LaTiNO$_2$ (space group Pmma) by DFT-LDA (remark: doubtful: it includes the strain energy of another functional's geometry) => ΔH$_f$ -3.0 eV atom⁻¹
Sn$_2$BAs (space group Cmcm) by PET-OMAD-S (machine-learned potential) => ΔH$_f$ 0.3 eV atom⁻¹
TaV$_3$Cu$_2$ (space group P$\bar{1}$) by GGA-PBEsol => ΔH$_f$ 0.1 eV atom⁻¹
CaLa2PbO6 (space group R-3) by rSCAN (remark: doubtful: it includes the strain energy of another functional's geometry) => ΔH$_f$ -2.9 eV atom⁻¹
CClF$_3$ (space group Cmc2$_1$) by SevenNet-l3i5+D3(BJ) (machine-learned potential) => ΔH$_f$ -1.5 eV atom⁻¹
Lu$_2$MnIr$_4$As$_3$ (space group P$\bar{4}$m2) by r²SCAN (remark: not the ground state; doubtful) => ΔH$_f$ -0.7 eV atom⁻¹
Hf$_2$MnPt$_9$ (space group P4/mmm) by HSE => ΔH$_f$ -1.1 eV atom⁻¹
Mg2CdZnTe4 (space group I-42m) by GGA-PBEsol => ΔH$_f$ -0.6 eV atom⁻¹
2H-MoTe$_2$ (space group P6$_3$/mmc) by r2SCAN+rVV10 => ΔH$_f$ -0.3 eV atom⁻¹; vs experiment: MoTe2 (P21/m): formation enthalpy -84 kJ/mol (powder, 298.15 K, quoted from O'Hare and Hope)
Fe$_{10}$Ga$_5$Si (space group Immm) by WC (remark: doubtful: it includes the strain energy of another functional's geometry) => ΔH$_f$ -0.1 eV atom⁻¹
CoCuP (space group F$\bar{4}$3m) by optPBE-vdW => ΔH$_f$ -0.2 eV atom⁻¹
Cs3K2AuSb2 (space group R-3m) by HSE => ΔH$_f$ -0.5 eV atom⁻¹
C$_{24}$H$_{12}$Br$_6$ (space group P$\bar{1}$) by SevenNet-l3i5 (machine-learned potential) (remark: doubtful: it includes the strain energy of another functional's geometry) => ΔH$_f$ 0.0 eV atom⁻¹
RbCuScF$_6$ (space group P312) by rSCAN (remark: doubtful: it includes the strain energy of another functional's geometry) => ΔH$_f$ -3.1 eV atom⁻¹
C$_2$H$_8$CdI$_2$N$_4$S$_2$ (space group P2$_1$/c) by r2SCAN+D3(BJ) => ΔH$_f$ -0.4 eV atom⁻¹
Y$_3$Au$_2$Ag$_3$ (space group P$\bar{6}$2m) by r²SCAN => ΔH$_f$ -0.6 eV atom⁻¹